GGA-PBEsol run on In4GaPAs4 (R3m, #160), under uniaxial strain of +1.2% in the [0001] direction finished: lattice constant a = 4.206 Å, c-axis lattice parameter = 52.32 Å, crystal density = 5.343 g/cc, mean nearest-neighbour distance = 2.553 Å, shortest center-to-vertex distance in the P coordination polyhedron = 2.374 Å, longest P bond length in the first coordination shell = 2.569 Å
GGA-PBE run on ordered Ge0.5Si0.5O2 (P2_12_12, #18), at p = 2 GPa finished: lattice constant a = 4.232 Å, lattice parameter b = 4.687 Å, c-axis lattice parameter = 5.251 Å, crystal density = 5.251 g/cc, mean nearest-neighbour distance = 1.823 Å, shortest center-to-vertex distance in the Si coordination polyhedron = 1.796 Å
GGA-PBEsol run on Sr2ZrTiO6 (Fm-3m, #225), under uniaxial strain of +2% in the [111] direction finished: lattice constant a = 8.041 Å, crystal density = 5.245 g/cc, mean nearest-neighbour distance = 2.137 Å, shortest center-to-vertex distance in the Zr coordination polyhedron = 2.069 Å, longest Zr bond length in the first coordination shell = 2.069 Å, average strain perpendicular to the loading direction = -0.575 %
GGA-PBE run on ordered Cd0.5Zn0.5Te (P-4m2, #115), ε_biax = -1% in the (001) plane finished: lattice constant a = 4.464 Å, c-axis lattice parameter = 6.518 Å, crystal density = 5.535 g/cc, mean nearest-neighbour distance = 2.727 Å, shortest center-to-vertex distance in the Cd coordination polyhedron = 2.842 Å, longest Cd bond length in the first coordination shell = 2.842 Å
GGA-PBE run on ordered Si0.5Ge0.5 (Pm, #6) finished: lattice constant a = 6.867 Å, lattice parameter b = 3.972 Å, c-axis lattice parameter = 6.867 Å, crystal density = 3.786 g/cc, mean nearest-neighbour distance = 2.406 Å, conventional unit cell angle β = 109.4 degrees
GGA-PBE run on ordered W0.5Mo1.5N (Imm2, #44), ε_biax = -1.6% in the (100) plane finished: lattice constant a = 4.252 Å, lattice parameter b = 4.173 Å, c-axis lattice parameter = 8.104 Å, crystal density = 11.54 g/cc, mean nearest-neighbour distance = 2.090 Å, shortest center-to-vertex distance in the N coordination polyhedron = 2.087 Å
r²SCAN run on LiPd2Sn (Fm-3m) finished: lattice constant a = 6.297 Å, crystal density = 9.005 g/cc, mean nearest-neighbour distance = 2.727 Å; vs experiment: a = 6.26 Å (cubic, X-ray diffraction)
GGA-PBE run on MnAu2 (I4/mmm) finished: lattice constant a = 3.397 Å, c-axis lattice parameter = 8.792 Å, crystal density = 14.69 g/cc, mean nearest-neighbour distance = 2.785 Å; vs experiment: a = 3.37 Å (MoSi2 type), density = 15.33 g/cm³ (body-centred tetragonal, powder, Debye-Scherrer X-ray diffraction)
PBE+D3(BJ) run on As (Cmce), at 1 GPa finished: lattice constant a = 3.742 Å, lattice parameter b = 10.74 Å, c-axis lattice parameter = 4.200 Å, crystal density = 5.897 g/cc, mean nearest-neighbour distance = 2.489 Å, shortest center-to-vertex distance in the As coordination polyhedron = 2.489 Å; vs experiment: As (arsenolamprite (orthorhombic, black phosphorus type), Cmce) at ambient pressure: density = 5.577 g/cm³ (calculated from X-ray cell, natural mineral); As (orthorhombic black-phosphorus type, Cmce): a = 3.64, b = 11.09, c = 4.46 Å (X-ray diffraction, on the paper's own axes)
GGA-PBE run on ordered NbW0.5Mo1.5 (Cmm2, #35), ε_biax = -2% in the (001) plane finished: lattice constant a = 3.141 Å, lattice parameter b = 4.455 Å, c-axis lattice parameter = 13.88 Å, crystal density = 11.24 g/cc, mean nearest-neighbour distance = 2.725 Å, shortest center-to-vertex distance in the W coordination polyhedron = 2.725 Å
PBE+D3(BJ) run on 1T-hafnium diselenide (P-3m1, #164), ε_biax = +1.6% in the (0001) plane finished: lattice constant a = 3.775 Å, c-axis lattice parameter = 6.039 Å, crystal density = 7.497 g/cc, mean nearest-neighbour distance = 2.679 Å, shortest center-to-vertex distance in the Hf coordination polyhedron = 2.679 Å, longest Hf bond length in the first coordination shell = 2.679 Å; vs experiment: unstrained HfSe2 (C6, P-3m1): a = 3.733, c = 6.146 Å; unstrained HfSe2 (P-3m1): density = 7.46 g/cm³
GGA-PBE run on FePdB2 (Amm2) finished: lattice constant a = 3.058 Å, lattice parameter b = 3.087 Å, c-axis lattice parameter = 7.928 Å, crystal density = 8.159 g/cc, mean nearest-neighbour distance = 1.997 Å, shortest center-to-vertex distance in the Fe coordination polyhedron = 2.143 Å
r²SCAN run on RhCu (Cmmm, #65) finished: lattice constant a = 2.687 Å, lattice parameter b = 4.468 Å, c-axis lattice parameter = 4.346 Å, crystal density = 10.60 g/cc, mean nearest-neighbour distance = 2.555 Å, shortest center-to-vertex distance in the Cu coordination polyhedron = 2.555 Å
GGA-PBE run on Ti2NbVSi4 (Pmmm, #47), ε_biax = -1.5% in the (001) plane finished: lattice constant a = 3.461 Å, lattice parameter b = 4.332 Å, c-axis lattice parameter = 7.659 Å, crystal density = 5.089 g/cc, mean nearest-neighbour distance = 2.560 Å, shortest center-to-vertex distance in the Si coordination polyhedron = 2.524 Å
GGA-PBEsol run on RuNiSi4 (R-3m, #166), at p = 3 GPa finished: lattice constant a = 3.841 Å, c-axis lattice parameter = 19.34 Å, crystal density = 5.487 g/cc, mean nearest-neighbour distance = 2.341 Å, shortest center-to-vertex distance in the Ru coordination polyhedron = 2.397 Å, longest Ru bond length in the first coordination shell = 2.438 Å
GGA-PBEsol run on ordered CsI0.5Br0.5 (Fm-3m, #225) finished: lattice constant a = 8.789 Å, crystal density = 4.623 g/cc, mean nearest-neighbour distance = 3.806 Å, shortest center-to-vertex distance in the I coordination polyhedron = 3.806 Å, longest I bond length in the first coordination shell = 3.806 Å
GGA-PBE run on YScAlN3 (P3m1) finished: lattice constant a = 3.209 Å, c-axis lattice parameter = 7.774 Å, crystal density = 4.858 g/cc, mean nearest-neighbour distance = 2.230 Å
PBE+D3(BJ) run on MoNbSe4 (P-6m2, #187), at p = 4 GPa finished: lattice constant a = 3.299 Å, c-axis lattice parameter = 12.14 Å, crystal density = 7.324 g/cc, mean nearest-neighbour distance = 2.540 Å, shortest center-to-vertex distance in the Se coordination polyhedron = 2.521 Å, longest Se bond length in the first coordination shell = 2.559 Å
rev-vdW-DF2 run on ZnGe2HfO5 (P3m1, #156) finished: lattice constant a = 3.210 Å, c-axis lattice parameter = 15.19 Å, crystal density = 5.748 g/cc, mean nearest-neighbour distance = 2.025 Å
GGA-PBEsol run on B1 scandium antimonide finished: lattice constant a = 5.804 Å, crystal density = 5.663 g/cc, mean nearest-neighbour distance = 2.902 Å; vs experiment: a = 5.86 Å (rock-salt)
PBE+U run on V2OsO6 (P4_2/mnm, #136) finished: lattice constant a = 4.559 Å, c-axis lattice parameter = 9.257 Å
GGA-PBEsol run on W2CoNi (Fm-3m), at 6 GPa finished: lattice constant a = 5.880 Å, crystal density = 15.85 g/cc, mean nearest-neighbour distance = 2.546 Å, average distance from the W site to its 8 nearest neighbors = 2.546 Å
GGA-PBEsol run on Hf2Ti2AlN3 (P-3m1, #164), at p = 8 GPa finished: lattice constant a = 3.039 Å, c-axis lattice parameter = 23.68 Å, crystal density = 9.152 g/cc, mean nearest-neighbour distance = 2.213 Å, shortest center-to-vertex distance in the Ti coordination polyhedron = 2.061 Å, longest Ti bond length in the first coordination shell = 2.130 Å
GGA-PBE run on SrPbF4 (R-3m, #166) finished: lattice constant a = 4.194 Å, c-axis lattice parameter = 20.51 Å, crystal density = 5.912 g/cc, mean nearest-neighbour distance = 2.548 Å
PBE+D3(BJ) run on ordered MoSe0.5Te1.5 (P3m1, #156) finished: lattice constant a = 3.441 Å, c-axis lattice parameter = 13.45 Å, crystal density = 7.872 g/cc, mean nearest-neighbour distance = 2.657 Å
GGA-PBE run on TiPdSi2 (Pmn2_1, #31), ε_biax = -1.5% in the (001) plane finished: lattice constant a = 3.857 Å, lattice parameter b = 5.785 Å, c-axis lattice parameter = 5.149 Å, crystal density = 6.083 g/cc, mean nearest-neighbour distance = 2.526 Å, shortest center-to-vertex distance in the Ti coordination polyhedron = 2.577 Å
GGA-PBE run on In2AsSb (Cm) finished: lattice constant a = 7.842 Å, lattice parameter b = 4.525 Å, c-axis lattice parameter = 7.451 Å, crystal density = 5.355 g/cc, mean nearest-neighbour distance = 2.734 Å
GGA-PBE run on CdZn5S5Se (P3m1, #156), ε_biax = +1% in the (11-20) plane finished: lattice constant a = 3.951 Å, c-axis lattice parameter = 19.59 Å, crystal density = 4.294 g/cc, mean nearest-neighbour distance = 2.391 Å, shortest center-to-vertex distance in the Se coordination polyhedron = 2.449 Å, longest Se bond length in the first coordination shell = 2.491 Å
GGA-PBEsol run on TiTaW2Mo4 (R-3m), -1% biaxial strain in the (0001) plane finished: lattice constant a = 4.409 Å, c-axis lattice parameter = 22.09 Å, crystal density = 13.13 g/cc, mean nearest-neighbour distance = 2.705 Å, shortest center-to-vertex distance in the Ta coordination polyhedron = 2.710 Å, longest Ta bond length in the first coordination shell = 2.768 Å
GGA-PBE run on TaNb6C7 (R-3m, #166) finished: lattice constant a = 3.170 Å, c-axis lattice parameter = 54.39 Å, crystal density = 8.657 g/cc, mean nearest-neighbour distance = 2.239 Å, shortest center-to-vertex distance in the Ta coordination polyhedron = 2.231 Å, longest Ta bond length in the first coordination shell = 2.231 Å
rev-vdW-DF2 run on CdSnO2 (P4mm, #99) finished: lattice constant a = 3.974 Å, c-axis lattice parameter = 4.410 Å, crystal density = 6.274 g/cc, mean nearest-neighbour distance = 2.224 Å
GGA-PBEsol run on tetragonal hafnia, ε_biax = -1.6% in the (001) plane finished: lattice constant a = 3.495 Å, c-axis lattice parameter = 5.169 Å, crystal density = 11.07 g/cc, mean nearest-neighbour distance = 2.041 Å, shortest center-to-vertex distance in the Hf coordination polyhedron = 2.041 Å, longest Hf bond length in the first coordination shell = 2.041 Å; vs experiment: unstrained HfO2 (phase not stated): density = 10.2 g/cm³